DFT results

When La2Co2AlAs (space group P4mm) (+0.5% biaxial strain in the (001) plane) is calculated with GGA-PBE, the mean atomic volume is 21.2 Å³ per atom.
In experiments on unstrained Pd (Fm-3m), the volume is 14.75 Å³/atom (diffraction). When Pd (space group Fm-3m) (-1% biaxial strain in the (001) plane) is calculated with MACE-MPA-0 (machine-learned potential), the mean atomic volume is 15.4 Å³ per atom.
We ran PET-MAD-S 1.6 (machine-learned potential) on HgAgH3 (space group Pm-3m) and found that its mean atomic volume is 11.6 Å³ per atom.
We ran LDA on ZnCdS2 (space group P3m1) and found that its mean atomic volume is 21.6 Å³ per atom.
When NbTa5N6 (space group Cm) (-0.5% (010) biaxial strain) is calculated with GGA-PBE, the mean atomic volume is 11.5 Å³ per atom.
We ran GFN1-xTB (tight binding) on ZrSi3C4 (space group R3m) and found that its mean atomic volume is 13.3 Å³ per atom.
When Zn4CdS5 (space group R3m) (uniaxially strained by +1% along [0001]) is calculated with GGA-PBEsol, the mean atomic volume is 20.4 Å³ per atom.
We ran PET-MAD-S 1.6 (machine-learned potential) on MoW2Nb (space group Cmm2) (-1% (010) biaxial strain) and found that its mean atomic volume is 16.2 Å³ per atom.
We ran LDA on Zn5S4Te (space group I-4m2) (-3% (001) biaxial strain) and found that its mean atomic volume is 19.7 Å³ per atom.
When Al4AsPSe3 (space group P-6m2) is calculated with GGA-PBE, the mean atomic volume is 22.2 Å³ per atom.
When In5PAsSb3 (space group R3m) is calculated with PBE+D3(BJ), the mean atomic volume is 32.0 Å³ per atom.
We ran PET-MAD-S 1.6 (machine-learned potential) on Al4GaInN6 (space group Cm) and found that its mean atomic volume is 11.4 Å³ per atom.
Measurements on AgInS2 (R-3m) find a volume of 19.76 Å³/atom (diffraction). When AIS (AgInS2) (space group R-3m) is calculated with LDA, the mean atomic volume is 18.8 Å³ per atom.
Measurements on CoB (Pnma) find a volume of 7.86 Å³/atom (diffraction). When cobalt monoboride (CoB) (space group Pnma) is calculated with r²SCAN, the mean atomic volume is 7.6 Å³ per atom.
We ran GGA-PBE on TiZrN2 (space group P4/mmm) (uniaxially strained by -0.5% along [001]) and found that its mean atomic volume is 10.9 Å³ per atom.
Experiment gives Ge (Fd-3m) a volume of 22.63 Å³/atom (298 K, diffraction). When 4H-germanium (space group P63/mmc) is calculated with GFN1-xTB (tight binding), the mean atomic volume is 24.4 Å³ per atom.